Simulation summary

With GGA-PBE, we obtain for Pt (Fm-3m) a cell volume per atom of 15.6 Å³/atom. As measured, it has a volume of 15.09 Å³/atom (diffraction).